| Crystal | Space group | Case | Theory | Result | expt. |
|---|---|---|---|---|---|
| AgNdSeTe | R-3m, no. 166 | - | DFT (PBEsol) | formation energy -1.06 eV per atom | - |
| Ca4CdSn2 | R-3m, no. 166 | pressurized to 8 GPa | PET-MAD-S 1.6 (machine-learned potential) | mean atomic volume 26.4 Å3/atom | - |
| niobium monoarsenide | I4_1md, no. 109 | - | DFT (r2SCAN) | mean atomic volume 17.6 Å3/atom | volume 17.39 Å³/atom (diffraction) |
| Al5Co4Mo | P4/mmm, no. 123 | under biaxial strain of -2.4% in the (001) plane | DFT (PBEsol) | mean atomic volume 11.9 Å3/atom | - |
| CdHgMg2Te4 | I-4, no. 82 | under biaxial strain of +3% in the (001) plane | hybrid DFT (HSE06) | mean atomic volume 35.1 Å3/atom | - |
| InGaP2 | P3m1 | -0.75% biaxial strain in the (0001) plane | DFT (r2SCAN) | mean atomic volume 22.7 Å3/atom | - |
| HfMo4O16Zr | C2, no. 5 | +1% biaxial strain in (001), no Poisson relaxation | hybrid DFT (HSE06) | calculated smallest direct gap 4.391 eV; median optical transition energy 8.261 eV | - |
| Ni8Li | I4/mmm | - | DFT (r2SCAN) | formation energy 0.04 eV per atom | - |